How well do first-principles methods describe Co2(PO4)Cl (C2/c)?

### Volume
| source | value | notes |
|---|---|---|
| r2SCAN+U | 13.1 Å³/atom | calculated |
| lab | 13.02 Å³/atom | diffraction |

### Density
| source | value | notes |
|---|---|---|
| r2SCAN+U | 3.94 g/cm³ | calculated |
| lab | 3.92 g/cm³ | single crystal |